Calculated properties

* CdSe, (110) film, about 13 Å thick: HSE06@PBE calculated direct band gap 1.807 eV
* monoclinic V2MoO8 [No. 8], atomically thin sheet, 1 monolayer: DFT (LDA) calculated direct band gap 1.552 eV
* BAlN2, (11-20)-oriented slab, thickness ≈ 9 Å, indices referred to the ordered cell: optB88-vdW calculated direct band gap 2.759 eV
* rock-salt AgCl(001) slab, 10.9 Å thin film: DFT (LDA) calculated direct band gap 2.056 eV [measured: bulk AgCl (Fm-3m): smallest direct gap = 5.1 eV (roughly, at an unstated temperature, from the absorption edge)]
* LaScO3 [P63/mmc], (10-10) surface, 9.7 Å film: DFT-PBEsol calculated direct band gap 3.167 eV [measured: bulk LaScO3 (Pnma): band gap = 6.0 eV (onset of optical conductivity)]
* 3R-MoSSe [R3m], sheet, 4 layers: DFT (LDA) (remark: doubtful: the gap is so narrow that the bands may be crossed or inverted) calculated direct band gap 0.395 eV